Calculated properties

| crystal | space group | case | theory | remark | result | experiment |
|---|---|---|---|---|---|---|
| CdZn4SeTe4 | No. 160 | - | AM05 | doubtful: it includes the strain energy of another functional's geometry | formation energy -0.4 eV per atom | - |
| GaN | No. 136 | - | DFT-PBEsol | without LO-TO splitting | highest zone-center phonon frequency 728 cm⁻¹ | GaN (F-43m): highest zone-centre phonon = 552 cm⁻¹ |
| BaPt4Mg | No. 216 | - | DFT-PBEsol | - | Poisson's ratio (Hill average) 0.362; longitudinal speed of sound in a polycrystal 3.825 km/s; transverse speed of sound in a polycrystal 1.779 km/s; elastic Debye temperature 223.9 K | - |
| HgPbSn2Te4 | No. 10 | - | BLYP | doubtful | density of states within about 0.2 eV of the Fermi level 0.339 states/eV per atom | - |
| antiperovskite Sc3InN | - | uniaxial strain ∥ [110]: -2.4% | optB88-vdW | - | calculated band gap 0.0 eV | - |
| Pt3Ag | No. 65 | - | DFT-PBEsol | - | formation energy 0.0 eV per atom | - |
| Pt3Cd2Cu | No. 164 | - | DFT-HSE06 | - | calculated band gap 0.0 eV | - |
| BaV2O6 | No. 55 | in the BaNb2O6 lattice | DFT-PBEsol | - | calculated band gap 1.4 eV | - |